Simulation summary

Calculations on LaYO3 [P3m1] with HSE06@PBE yield a calculated bandgap energy of 5.92 eV. With PBEsol, we obtain for CaCdSn2O6 [R3] a calculated bandgap energy of 1.88 eV. With WC, we obtain for rutile TiO2 a calculated bandgap energy of 1.73 eV. When it is measured, the band gap is 3.03 eV (rutile, bulk). With MS2, we obtain for melonite (NiTe2) a calculated bandgap energy of 0.00 eV. As measured, it has a band gap of 0 eV (a metal, no gap). Calculations on the (010) BaNCSCl surface [P21/m] (film thickness 9.1 Å) with HSE06@PBE yield a calculated bandgap energy of 5.20 eV. Calculations on BaSrTi2O6 [Fm-3m] with HSEsol yield a calculated bandgap energy of 3.20 eV. When Ba0.5Sr0.5TiO3 (alloy, Pm-3m) is measured, the optical gap is 3.96 eV (film). Calculations on B2PN [Pmc21] with PBE+D3(BJ) yield a calculated bandgap energy of 0.87 eV. Calculations on a 2D sheet of CdI2-type MgBr2 (number of layers: 2) with r2SCAN+D3(BJ) yield a calculated bandgap energy of 5.55 eV. Experimentally, bulk MgBr2 (P-3m1) has a band gap of 8.2 eV. Calculations on rock-salt LaP [Fm-3m] with mBJ yield a calculated bandgap energy of 0.49 eV. With HSE06, we obtain for the (11-20) Ba2ScTaS6 surface [R-3] (film thickness 3.5 Å) a calculated bandgap energy of 0.97 eV. With PBE, we obtain for hexagonal GeO2 a calculated bandgap energy of 3.22 eV. Experiment gives it a band gap of 6.6 eV (hexagonal, quartz type). With rSCAN, we obtain for a sheet of WSSe [R3m] (1 layer) a calculated bandgap energy of 1.93 eV. Experiment gives WSSe (R3m) an optical gap of 1.77 eV (film, 1 layer, 295 K, micro-photoluminescence peak). With LDA, we obtain for a sheet of TaWS2Te2 [Cm] (2 layers) a calculated bandgap energy of 0.00 eV. With LDA, we obtain for a sheet of α-SnS [Pnma] (2 layers) a calculated bandgap energy of 1.16 eV. Measurements on SnS (orthorhombic monolayer, Pnma) find an optical gap of 1.4 eV (monolayer, UV-visible absorption). Calculations on MgCdCl4 [P2/c] with GLLB-SC yield a calculated bandgap energy of 6.58 eV. Calculations on Ge2N2O [Cmc21] with HSE06@PBE yield a calculated bandgap energy of 4.33 eV. With r²SCAN, we obtain for the (110) surface of rock-salt NbC [Fm-3m] (6.3 Å film) a calculated bandgap energy of 0.00 eV. When bulk NbC (NaCl type, Fm-3m) is measured, the band gap is 0 eV (a metal, no gap). With PBE, we obtain for the (010) HfZrO4 surface [Pc] (film thickness 15.7 Å) a calculated bandgap energy of 3.78 eV. Calculations on the (100) GaAl2As3 surface [Imm2] (film thickness 6.0 Å) with PBEsol yield a calculated bandgap energy of 0.21 eV. Calculations on the (11-20) In3Ga2P3As2 surface [R3m] (film thickness 8.2 Å) with HSEsol yield a calculated bandgap energy of 1.75 eV. Calculations on MgCd3O4 [P-43m] with PBEsol yield a calculated bandgap energy of 0.40 eV. Calculations on stishovite (SiO2) [P42/mnm] with HSE06@PBE yield a calculated bandgap energy of 7.15 eV. Experimentally, it has an optical gap of 8.75 eV (single crystal, 290 K, optical absorption threshold). Calculations on a 2D sheet of 2H-SnS2 [P-3m1] (number of layers: 1) with B3LYP yield a calculated bandgap energy of 2.74 eV. As measured, SnS2 (P-3m1) has a band gap of 2.27 eV (monolayer). With r²SCAN, we obtain for the (010) CrSb2 surface [Pnnm] (film thickness 6.9 Å) (remark: not the ground state) a calculated bandgap energy of 0.00 eV. In the lab, bulk CrSb2 (marcasite/loellingite type, Pnnm) shows a band gap of 0.16 eV (300 to 550 K, thermal gap, from slope Eg/2kT, resistivity vs temperature). With HSE06+D3(BJ), we obtain for Mg2CdZn3O6 [R3] a calculated bandgap energy of 2.94 eV. With HSE06@PBE, we obtain for the (100) NaNO2 surface [Imm2] (film thickness 8.9 Å) a calculated bandgap energy of 4.22 eV. When bulk NaNO2 (Imm2) is measured, the optical gap is 3.14 eV (293 K). With HSE06@PBE, we obtain for the (100) Ga2AlP2Sb surface [I-4m2] (film thickness 8.1 Å) a calculated bandgap energy of 1.29 eV. Calculations on Na2Li2B2O5 [P1] with r²SCAN yield a calculated bandgap energy of 4.62 eV. Calculations on the (10-10) α-GaN surface (film thickness 11.2 Å) with PBE0@PBE yield a calculated bandgap energy of 3.30 eV. Experiment gives bulk GaN (wurtzite, P63mc) a band gap of 3.4 eV (optical). Calculations on the (11-20) GaAlN2 surface [P3m1] (film thickness 9.4 Å) with HSE06 yield a calculated bandgap energy of 3.61 eV. With HSE06@PBE, we obtain for the (010) AgAlSeTe surface [Cc] (film thickness 13.2 Å) a calculated bandgap energy of 2.29 eV. Calculations on HfGe2Si3N8 [Cm] with LDA yield a calculated bandgap energy of 1.38 eV.